First-principles data

## orthorhombic ZrSi₂O₆ (space group C222, No. 21)
GGA-PBEsol results
ρ_calc: 2.604 g cm⁻³
nearest-neighbor distance averaged over all atoms: 1.666 Å
cell parameter a: 5.207 Å
b: 9.908 Å
c: 6.017 Å
mean distance between the zirconium site and the 4 closest atoms: 1.938 Å

## Cd3Hg2S5 (space group I-4m2)
GGA-PBEsol results
ρ_calc: 5.946 g cm⁻³
nearest-neighbor distance averaged over all atoms: 2.533 Å
cell parameter a: 4.145 Å
c: 29.21 Å
mean distance between the sulfur site and the 4 closest atoms: 2.536 Å

## cubic TiAs (titanium arsenide) (space group Fm3̄m, No. 225)
GGA-PBE results
ρ_calc: 5.832 g cm⁻³
nearest-neighbor distance averaged over all atoms: 2.595 Å
cell parameter a: 5.191 Å
minimum distance from Ti to any other atom: 2.595 Å

## Pb2InN (space group Cmcm)
GGA-PBE results
ρ_calc: 9.338 g cm⁻³
nearest-neighbor distance averaged over all atoms: 2.650 Å
cell parameter a: 3.439 Å
b: 20.43 Å
c: 5.499 Å
mean radius of the first coordination shell around the lead site: 2.557 Å

## cubic Li-Mg-Pt compound LiMg₂Pt (space group Fm3̄m, No. 225), (001) biaxial strain, ε = +1%
GGA-PBEsol results
ρ_calc: 6.410 g cm⁻³
nearest-neighbor distance averaged over all atoms: 2.763 Å
min. Pt–1NN distance: 2.763 Å
maximum distance from Pt to its first-shell neighbors: 2.763 Å
relative change in the (001) interplanar spacing: -1.305 %

## Cu2Zn3O5 (space group R3m)
GGA-PBE results
ρ_calc: 5.529 g cm⁻³
nearest-neighbor distance averaged over all atoms: 1.974 Å
cell parameter a: 3.243 Å
c: 39.90 Å
mean distance between the copper site and the 4 closest atoms: 1.987 Å

## trigonal S (space group P3₁21, No. 152)
GGA-PBEsol results
ρ_calc: 2.137 g cm⁻³
nearest-neighbor distance averaged over all atoms: 2.069 Å
cell parameter a: 4.436 Å
c: 4.387 Å
mean distance between the sulfur site and the 2 closest atoms: 2.069 Å
observed: S (orthorhombic, Fddd): density = 2.1 g/cm³

## hexagonal AlB₃As₄ (space group P6̄m2, No. 187)
PBE+D3(BJ) results
ρ_calc: 3.766 g cm⁻³
nearest-neighbor distance averaged over all atoms: 2.076 Å
cell parameter a: 3.595 Å
c: 14.15 Å
mean distance between the arsenic site and the 3 closest atoms: 2.076 Å

## rhombohedral CdCoSe₂ (cadmium cobalt selenide) (space group R3m, No. 160)
GGA-PBEsol results
ρ_calc: 5.999 g cm⁻³
nearest-neighbor distance averaged over all atoms: 2.395 Å
cell parameter a: 3.965 Å
c: 20.08 Å
mean distance between the selenium site and the 4 closest atoms: 2.470 Å

## cubic CuCr₄VS₈ (copper chromium vanadium sulfide) (space group F4̄3m, No. 216)
GGA-PBE results
remark: not the ground state
ρ_calc: 3.890 g cm⁻³
nearest-neighbor distance averaged over all atoms: 2.326 Å
cell parameter a: 9.962 Å
mean distance between the vanadium site and the 4 closest atoms: 2.303 Å

## HfSSe (space group P-3m1), P-3m1 order with 38% unlike pairs
PBE+D3(BJ) results
ρ_calc: 7.004 g cm⁻³
nearest-neighbor distance averaged over all atoms: 2.579 Å
cell parameter a: 3.659 Å
c: 23.68 Å

## Sb2Se (space group P4/nmm)
PBE+D3(BJ) results
ρ_calc: 7.037 g cm⁻³
nearest-neighbor distance averaged over all atoms: 2.936 Å
cell parameter a: 3.596 Å
c: 11.77 Å
mean radius of the first coordination shell around the antimony site: 3.417 Å

## cubic IrSi (iridium silicide) (space group P2₁3, No. 198)
GGA-PBEsol results
ρ_calc: 13.83 g cm⁻³
nearest-neighbor distance averaged over all atoms: 2.470 Å
cell parameter a: 4.730 Å
mean distance between the iridium site and the 7 closest atoms: 2.528 Å
observed: IrSi (MnP type, Pnma): density = 13.067 g/cm³ (X-ray density)

## tetragonal ZnSnO₂ (zinc tin oxide) (space group P4mm, No. 99)
PBE+D3(BJ) results
ρ_calc: 5.349 g cm⁻³
nearest-neighbor distance averaged over all atoms: 2.075 Å
cell parameter a: 3.888 Å
mean distance between the zinc site and the 4 closest atoms: 2.021 Å

## monoclinic Rh-Cu-Al compound Rh₂CuAl₅ (space group Pm, No. 6)
GGA-PBEsol results
ρ_calc: 6.009 g cm⁻³
nearest-neighbor distance averaged over all atoms: 2.550 Å
cell parameter a: 4.416 Å
b: 2.906 Å
c: 8.914 Å
β (conventional cell): 102.5 degrees

## LaRu2Zn (space group P63/mmc)
GGA-PBEsol results
ρ_calc: 9.587 g cm⁻³
nearest-neighbor distance averaged over all atoms: 2.712 Å
cell parameter a: 5.343 Å
c: 17.09 Å
mean distance between the ruthenium site and the 7 closest atoms: 2.651 Å

## cubic Al₄P₃N (space group P4̄3m, No. 215)
GGA-PBEsol results
ρ_calc: 2.567 g cm⁻³
nearest-neighbor distance averaged over all atoms: 2.121 Å
cell parameter a: 5.180 Å
mean distance between the nitrogen site and the 4 closest atoms: 1.991 Å

## tetragonal Li₂S (lithium sulfide) (space group P4₂/mnm, No. 136)
r2SCAN+D3(BJ) results
remark: doubtful
ρ_calc: 1.452 g cm⁻³
cell parameter a: 5.199 Å
c: 3.887 Å
observed: Li2S (fluorite, Fm-3m): density = 1.63 g/cm³ (X-ray)

## tetragonal LuCaBaAsO₆ (space group P4₂/mmc, No. 131)
GGA-PBE results
ρ_calc: 6.623 g cm⁻³
nearest-neighbor distance averaged over all atoms: 2.093 Å
cell parameter a: 5.710 Å
c: 8.047 Å

## orthorhombic In₂SeS (space group Pnma, No. 62)
r2SCAN+D3(BJ) results
ρ_calc: 5.015 g cm⁻³
nearest-neighbor distance averaged over all atoms: 2.556 Å
cell parameter a: 16.75 Å
b: 3.944 Å
c: 6.829 Å

## orthorhombic LaFeO₃ (lanthanum iron oxide) (space group Imma, No. 74), P = 3 GPa
GGA-PBEsol results
ρ_calc: 7.331 g cm⁻³
nearest-neighbor distance averaged over all atoms: 2.019 Å
minimum distance from Fe to any other atom: 1.917 Å
observed: LaFeO3 (orthorhombic perovskite, Pbnm, Pnma) at ambient pressure: density = 6.705 g/cm³ (powder, XRD Rietveld refinement)

## Sc4HgPb (space group P-6m2)
GGA-PBEsol results
ρ_calc: 7.351 g cm⁻³
nearest-neighbor distance averaged over all atoms: 2.941 Å
cell parameter a: 4.989 Å
c: 6.159 Å
mean distance between the mercury site and the 11 closest atoms: 3.125 Å

## cubic TiSrO₃
GGA-PBEsol results
ρ_calc: 5.171 g cm⁻³
nearest-neighbor distance averaged over all atoms: 2.107 Å
cell parameter a: 3.891 Å
mean distance between the titanium site and the 6 closest atoms: 1.946 Å
observed: density = 5.13 g/cm³ (synthetic), a = 3.9 Å (cubic perovskite, ceramic, 298 K, powder XRD)

## trigonal Zn₂Hg₂S₃Se (space group P3m1, No. 156)
GGA-PBE results
ρ_calc: 6.064 g cm⁻³
nearest-neighbor distance averaged over all atoms: 2.450 Å
cell parameter a: 4.058 Å
c: 13.58 Å
mean distance between the mercury site and the 4 closest atoms: 2.592 Å

## orthorhombic Co-Ru compound CoRu (space group Cmcm, No. 63)
GGA-PBEsol results
ρ_calc: 11.38 g cm⁻³
nearest-neighbor distance averaged over all atoms: 2.392 Å
cell parameter a: 2.557 Å
b: 9.339 Å
c: 3.912 Å
mean distance between the ruthenium site and the 8 closest atoms: 2.528 Å

## orthorhombic CsPbCl3 (space group Pnma)
GGA-PBE results
ρ_calc: 4.181 g cm⁻³
nearest-neighbor distance averaged over all atoms: 3.000 Å
cell parameter a: 9.565 Å
b: 4.496 Å
c: 16.49 Å
mean radius of the first coordination shell around the chlorine site: 2.950 Å
observed: density = 4.24 g/cm³ (orthorhombic, 298 K), a = 7.899, b = 11.246, c = 7.896 Å (orthorhombic perovskite (GdFeO3-type), 300 K, Pnma setting, powder XRD, on the paper's own axes)

## hexagonal ZnTe (space group P6₃mc, No. 186), hexagonal wurtzite as starting point
GGA-PBEsol results
ρ_calc: 5.731 g cm⁻³
nearest-neighbor distance averaged over all atoms: 2.627 Å
cell parameter a: 4.281 Å
c: 7.047 Å
minimum distance from Zn to any other atom: 2.627 Å
observed: a = 4.31, c = 7.09 Å (hexagonal high-temperature form, high-temperature form, above 430 C); ZnTe (cubic, F-43m): density = 5.51 g/cm³ (298 K)

## Cu6AsPO8 (space group P23)
r²SCAN results
ρ_calc: 5.754 g cm⁻³
nearest-neighbor distance averaged over all atoms: 1.816 Å
cell parameter a: 5.620 Å
mean distance between the copper site and the 4 closest atoms: 2.142 Å

## cubic CsK₃Cl₄ (cesium potassium chloride) (space group Pm3̄m, No. 221), (001) biaxial strain, ε = +1.6%
GGA-PBE results
ρ_calc: 2.190 g cm⁻³
nearest-neighbor distance averaged over all atoms: 3.289 Å
min. Cl–1NN distance: 3.289 Å
maximum distance from Cl to its first-shell neighbors: 3.360 Å
relative change in the (001) interplanar spacing: -0.548 %

## rock-salt TiN (space group Fm3̄m, No. 225)
DFT-LDA results
ρ_calc: 5.650 g cm⁻³
nearest-neighbor distance averaged over all atoms: 2.087 Å
cell parameter a: 4.174 Å
mean distance between the titanium site and the 6 closest atoms: 2.087 Å
observed: density = 5.4 g/cm³ (cubic (fcc)), a = 4.24 Å (rock salt, 300 K)

## rhombohedral InGaO₃ (indium gallium oxide) (space group R32, No. 155)
GGA-PBEsol results
ρ_calc: 6.886 g cm⁻³
nearest-neighbor distance averaged over all atoms: 2.031 Å
cell parameter a: 5.284 Å
c: 13.92 Å
mean distance between the oxygen site and the 4 closest atoms: 2.106 Å

## PtAu (space group R-3m)
GGA-PBEsol results
ρ_calc: 20.50 g cm⁻³
nearest-neighbor distance averaged over all atoms: 2.808 Å
cell parameter a: 2.808 Å
c: 13.96 Å
minimum distance from Au to any other atom: 2.808 Å